DFT results

| Crystal | Symmetry | System | observed | Theory | Total (electronic + ionic) dielectric constant |
|---|---|---|---|---|---|
| GeO₂ | Pna2₁ | - | GeO2 (P42/mnm): static permittivity 14.5 (single crystal, in the basal plane, infrared reflectance) | r2SCAN | 5.1 |
| α-V₂O₅ | Pmmn | +3% equibiaxial strain in (100) | unstrained V2O5 (Pmmn): static permittivity 13.84 | PBEsol | 16.3 |
| Cs₂BaCd₂Se₄ | C2/m | - | - | r2SCAN | 9.8 |
| Be₃ZnTe₄ | P4̄3m | - | - | r2SCAN+D3(BJ)-ATM | 8.8 |
| CaThF₆ | Fm3̄m | - | - | r2SCAN | 5.2 |
| Cs2HfCl4Br2 | C2/m | +3% biaxial strain in the (100) plane | - | PBEsol | 8.0 |
| KAlSiO4 | I-4 | - | - | r2SCAN+D3(BJ)-ATM | 5.4 |
| ceria (CeO2) | Fm-3m | +1.5% shear strain between [001] and [110] | unstrained CeO2 (cubic, Fm-3m): static permittivity 26 | PBEsol+D4 | 27.8 |